At the DFT-PBE level, monoclinic InSb2Se4Br (C2/m) shows a calculated E_gap of 1.08 eV. In experiments on it, the band gap is 1.35 eV (UV-vis diffuse reflectance).
According to DFT-HSE06, cubic potassium hexaboride (KB6) (Pm-3m) has a formation enthalpy of 0.01 eV per atom.
According to LAK, A15 Nb3Pb (Pm-3n) has a formation enthalpy of 0.08 eV per atom. In the lab, it shows a formation enthalpy of -41.6 kJ/mol (high-temperature direct synthesis calorimetry).
At the optB86b-vdW level, perovskite KNiF3 (Pm-3m) (remark: in its own antiferromagnetic order) shows a net spin moment of 0.00 μB/atom.
According to HSEsol, cubic barium metastannate (Pm-3m) has an ε_∞ of 4.09. In experiments on it, the electronic permittivity is 4.3 (cubic perovskite, single crystal, 300 K, spectroscopic ellipsometry).
According to r2SCANh, Co3O4 (Fd-3m) has a compression modulus of 231 GPa. When it is measured, the bulk modulus is 190 GPa.
According to HSE06+D3, half-Heusler ZrCoSb has a formation enthalpy of -0.78 eV per atom.
According to r2SCAN+rVV10, alpha-WB (I41/amd) has a cell length a of 3.124 angstrom and a c lattice constant of 16.860 angstrom. In the lab, it shows a = 3.1, c = 17 Å (tetragonal).